Calculations on AgCu (space group R-3m) (uniaxially strained by -1.5% along [0001]) with SCAN+rVV10 yield a density of states within about 0.2 eV of the Fermi energy of 0.271 states/eV per atom, an average Fermi velocity of 12.76 10⁵ m/s, a total energy per atom referenced to zero strain of 2.120 meV/atom and a σ_uniaxial (tensile > 0) of -2.368 GPa.
Calculations on Nb3Mo3Ni2 (space group P4mm) with GGA-PBEsol yield an elastic tensor component C33 of 301.0 GPa, an elastic tensor component C44 of 90.47 GPa, a ν (Hill average) of 0.346, a longitudinal sound speed in the polycrystalline material of 5.800 km s⁻¹, a transverse sound velocity v_t of the polycrystalline aggregate of 2.811 km s⁻¹ and a Θ_D (elastic) of 381.5 K.
Calculations on CsNa2NbO4 (space group I-42m) with GGA-PBEsol yield a formation energy of -2.3 eV/atom.
With GGA-PBEsol, we obtain for vanadium(IV) oxide (VO2) (space group C2/m) (constrained to the MnO2 lattice) a net magnetization of 0.3 μB/atom.
With GGA-PBEsol, we obtain for LaAlC (space group Cmcm) a cell volume per atom of 18 Å3/atom.
Experiment gives unstrained Ba2Nb5O9 (P4/mmm) a volume of 13.29 Å³/atom (diffraction). With SevenNet-l3i5 (machine-learned potential), we obtain for Ba2Nb5O9 (space group P4/mmm) (+1.5% isotropic strain within the (100) plane) a cell volume per atom of 14 Å3/atom.
With HSE, we obtain for Ta2W3Ni (space group C2) (pressure: 8 GPa) a density of states within about 0.2 eV of the Fermi energy of 0.705 states/eV per atom.
Calculations on CsKSF6 (space group P312) with SevenNet-l3i5 (machine-learned potential) yield a cell volume per atom of 22 Å3/atom.
Calculations on FePd2Zn (space group I4/mmm) (up-up-down-down magnetic structure) with GGA-PBEsol yield a mean nearest-neighbour distance of 2.635 Å.
With PET-MAD-S 1.6 (machine-learned potential), we obtain for Zn4Pb3Se3Te4 (space group R3m) a lowest zone-center optical phonon frequency (negative if imaginary) of -32.04 cm⁻¹.
Calculations on AlBiO3 (space group C2/m) (-2% isotropic strain within the (001) plane) with r²SCAN+D3(BJ) yield an electron effective mass of 0.72 m0.
In the lab, Mg2GeO4 (Pnma) shows a transverse speed of sound of 4.22 km/s (polycrystal, 98.3% dense, 293 K, ultrasonic). In the lab, Mg2GeO4 (olivine structure, Pnma) shows a longitudinal speed of sound of 7.4 km/s (polycrystal, bulk density 3.97 g/cm3). Calculations on magnesium orthogermanate (Mg2GeO4) (space group P-3m1) with GGA-PBEsol yield an elastic tensor component C33 of 325.9 GPa, an elastic tensor component C44 of 63.76 GPa, a ν (Hill average) of 0.266, a longitudinal sound speed in the polycrystalline material of 7.081 km s⁻¹, a transverse sound velocity v_t of the polycrystalline aggregate of 3.997 km s⁻¹ and a Θ_D (elastic) of 595.0 K.
Calculations on MoNbSeTe3 (space group P3m1) with optB86b-vdW yield a theoretical electronic band gap of 0.0 eV.
Calculations on Sn2HfSSe5 (space group P3m1) with rVV10 yield a formation energy of -0.7 eV/atom.
With BEEF-vdW, we obtain for Zr2TaC2 (space group C2/c) a density of states within about 0.2 eV of the Fermi energy of 0.405 states/eV per atom.
Calculations on Sc2GeSe4 (space group C2/m) with r²SCAN (remark: doubtful) yield an electron effective mass of 0.80 m0.
With PBEsol+DMFT, we obtain for Au3VTe4 (space group P-42m) a largest persistent d-electron local moment in the paramagnet of 0.429 Bohr magnetons, a max. instantaneous d moment of 1.990 Bohr magnetons and a quasi-particle mass in units of the bare band mass of 1.262.
With SOGGA, we obtain for Y4CdAuZn2 (space group Pmm2) a density of states within about 0.2 eV of the Fermi energy of 0.895 states/eV per atom.
With SevenNet-0 (machine-learned potential), we obtain for Al5P2BiSb2 (space group R3m) a cell volume per atom of 26 Å3/atom.
With PBEsol+D3, we obtain for CuAgF2 (space group Pmma) (remark: doubtful: it relaxed to a cell whose proportions differ from the given one's by over 8%) a formation energy of -0.8 eV/atom.
Calculations on TaCoGa2 (space group Cmcm) with vdW-DF2 yield a cell volume per atom of 15 Å3/atom.
Calculations on Ti3Co2Cu (space group P-3m1) with GGA-PBEsol yield a formation energy of -0.3 eV/atom.
Calculations on C15Bi2O15W3 (space group P-1) (at 1 GPa) with HSE yield a theoretical minimum direct band gap of 2.729 eV.
With LAK, we obtain for CoNi3Si8 (space group Cmmm) (+1.5% biaxial strain in the (010) plane) a density of states within about 0.4 eV of the Fermi energy of 0.158 states/eV per atom.